r2SCAN shifted to the HSE06 gap run on Sr₆CdZr(BO₃)₆ [R-3] finished: long-wavelength index of refraction = 1.74, electronic dielectric constant = 3.03, n(589 nm) = 1.76, birefringence in the long-wavelength limit = 0.018, birefringence at 589 nm = 0.020, Abbe number = 56
r2SCAN+rVV10 shifted to the HSE06 gap run on C₄H₄CuIN₂S [P-1] finished: long-wavelength index of refraction = 2.10, electronic dielectric constant = 4.43, n(589 nm) = 2.36, birefringence in the long-wavelength limit = 0.347, birefringence at 589 nm = 0.399, direct-transition absorption onset at α = 1 × 10⁴ cm⁻¹ = 2.13 eV
r2SCAN shifted to the HSE06 gap run on SnGeO₃ [C2/c] finished: long-wavelength index of refraction = 2.07, electronic dielectric constant = 4.28, n(589 nm) = 2.15, birefringence in the long-wavelength limit = 0.097, birefringence at 589 nm = 0.112, direct-transition absorption onset at α = 1 × 10⁴ cm⁻¹ = 3.34 eV
r2SCAN+U shifted to the HSE06 gap run on NiCoGeO4 [P4122] finished: long-wavelength index of refraction = 1.97, electronic dielectric constant = 3.87, n(589 nm) = 2.01, birefringence in the long-wavelength limit = 0.000, birefringence at 589 nm = 0.001, Abbe number = 34
r2SCAN+U shifted to the HSE06 gap run on Ca₂BiMnO₆ [P2₁/m] finished: long-wavelength index of refraction = 2.30, electronic dielectric constant = 5.30, n(589 nm) = 2.68, birefringence in the long-wavelength limit = 0.175, birefringence at 589 nm = 0.646, direct-transition absorption onset at α = 1 × 10⁴ cm⁻¹ = 1.99 eV
r2SCAN+rVV10 shifted to the HSE06 gap run on Ca₄HgBr₈ [C2/m] finished: long-wavelength index of refraction = 1.81, electronic dielectric constant = 3.26, n(589 nm) = 1.85, birefringence in the long-wavelength limit = 0.019, birefringence at 589 nm = 0.023, Abbe number = 28
r2SCAN+rVV10 shifted to the HSE06 gap run on CsSrBr3 [Pnma] finished: long-wavelength index of refraction = 1.69, electronic dielectric constant = 2.86, n(589 nm) = 1.72, birefringence in the long-wavelength limit = 0.004, birefringence at 589 nm = 0.005, Abbe number = 37
r2SCAN shifted to the HSE06 gap with spin–orbit coupling run on Rb₅I₄Br [Immm] finished: long-wavelength index of refraction = 1.68, electronic dielectric constant = 2.83, n(589 nm) = 1.72, birefringence in the long-wavelength limit = 0.002, birefringence at 589 nm = 0.002, Abbe number = 28
r2SCAN+rVV10 shifted to the HSE06 gap run on Gd(C₂O₄)Cl·3H₂O [P2₁/c] finished: long-wavelength index of refraction = 1.65, electronic dielectric constant = 2.71, n(589 nm) = 1.67, birefringence in the long-wavelength limit = 0.050, birefringence at 589 nm = 0.053, Abbe number = 52
r2SCAN shifted to the HSE06 gap run on AgBSe₂ [I-42d] finished: long-wavelength index of refraction = 2.77, electronic dielectric constant = 7.70, n(589 nm) = 2.99, birefringence in the long-wavelength limit = 0.118, birefringence at 589 nm = 0.124, direct-transition absorption onset at α = 1 × 10⁴ cm⁻¹ = 2.89 eV
r2SCAN shifted to the HSE06 gap with spin–orbit coupling run on NaPbF₃ [R3c] finished: long-wavelength index of refraction = 1.68, electronic dielectric constant = 2.84, n(589 nm) = 1.72, birefringence in the long-wavelength limit = 0.002, birefringence at 589 nm = 0.002, Abbe number = 30
r2SCAN shifted to the HSE06 gap run on Rb2SOF4 [Cmcm] finished: long-wavelength index of refraction = 1.57, electronic dielectric constant = 2.46, n(589 nm) = 1.59, birefringence in the long-wavelength limit = 0.109, birefringence at 589 nm = 0.119, Abbe number = 47
r2SCAN shifted to the HSE06 gap run on Hf₂ON₂ [P1] finished: long-wavelength index of refraction = 2.47, electronic dielectric constant = 6.11, n(589 nm) = 2.57, birefringence in the long-wavelength limit = 0.020, birefringence at 589 nm = 0.025, Abbe number = 21
r2SCAN+U shifted to the HSE06 gap run on Mn2Nb3VO12 [Pc] finished: long-wavelength index of refraction = 2.37, electronic dielectric constant = 5.63, n(589 nm) = 2.56, birefringence in the long-wavelength limit = 0.144, birefringence at 589 nm = 0.184, direct-transition absorption onset at α = 1 × 10⁴ cm⁻¹ = 2.41 eV
r2SCAN+rVV10 shifted to the HSE06 gap run on C13H16N4O7 [P-1] finished: long-wavelength index of refraction = 1.71, electronic dielectric constant = 2.94, n(589 nm) = 1.75, birefringence in the long-wavelength limit = 0.373, birefringence at 589 nm = 0.414, Abbe number = 26
r2SCAN+rVV10 shifted to the HSE06 gap run on Sr₂CdCl₆ [P2₁/c] finished: long-wavelength index of refraction = 1.78, electronic dielectric constant = 3.16, n(589 nm) = 1.80, birefringence in the long-wavelength limit = 0.018, birefringence at 589 nm = 0.019, Abbe number = 44
r2SCAN+rVV10 shifted to the HSE06 gap run on Cs2KUS4 [P2/m] finished: long-wavelength index of refraction = 2.11, electronic dielectric constant = 4.47, n(589 nm) = 2.25, birefringence in the long-wavelength limit = 0.211, birefringence at 589 nm = 0.282, direct-transition absorption onset at α = 1 × 10⁴ cm⁻¹ = 2.59 eV
r2SCAN+rVV10 shifted to the HSE06 gap run on antimony(III) telluride [P-3m1] finished: long-wavelength index of refraction = 5.62, electronic dielectric constant = 31.6, n(589 nm) = 5.71, birefringence in the long-wavelength limit = 0.506, birefringence at 589 nm = 2.778, direct-transition absorption onset at α = 1 × 10⁴ cm⁻¹ = 0.74 eV [experimental value: Sb2Te3 (R-3m): electronic permittivity 32.5 (along c); Sb2Te3 (trigonal, R-3m): refractive index 9]
r2SCAN+U shifted to the HSE06 gap run on MgNiCm2O6 [R-3] finished: long-wavelength index of refraction = 2.43, electronic dielectric constant = 5.88, n(589 nm) = 2.59, birefringence in the long-wavelength limit = 0.054, birefringence at 589 nm = 0.069, Abbe number = 9.2
r2SCAN shifted to the HSE06 gap run on Na₂MnSe₃ [C2/m] finished: long-wavelength index of refraction = 3.44, electronic dielectric constant = 11.8, n(589 nm) = 2.55, birefringence in the long-wavelength limit = 0.672, birefringence at 589 nm = 0.343, direct-transition absorption onset at α = 1 × 10⁴ cm⁻¹ = 1.07 eV
r2SCAN+rVV10 shifted to the HSE06 gap run on sodium tetrachloroiodate [C2/c] finished: long-wavelength index of refraction = 2.00, electronic dielectric constant = 3.99, n(589 nm) = 2.10, birefringence in the long-wavelength limit = 0.610, birefringence at 589 nm = 0.732, Abbe number = 13
r2SCAN+rVV10 shifted to the HSE06 gap run on C₁₂H₇CuF₅N [P-1] finished: long-wavelength index of refraction = 1.76, electronic dielectric constant = 3.11, n(589 nm) = 1.82, birefringence in the long-wavelength limit = 0.375, birefringence at 589 nm = 0.414, Abbe number = 18
r2SCAN shifted to the HSE06 gap run on InZrF₅ [P2₁/c] finished: long-wavelength index of refraction = 1.81, electronic dielectric constant = 3.26, n(589 nm) = 1.86, birefringence in the long-wavelength limit = 0.050, birefringence at 589 nm = 0.079, Abbe number = 19
r2SCAN+rVV10 shifted to the HSE06 gap run on KGdMnTe₃ [Cmcm] finished: long-wavelength index of refraction = 2.57, electronic dielectric constant = 6.60, n(589 nm) = 2.94, birefringence in the long-wavelength limit = 0.205, birefringence at 589 nm = 0.419, direct-transition absorption onset at α = 1 × 10⁴ cm⁻¹ = 2.40 eV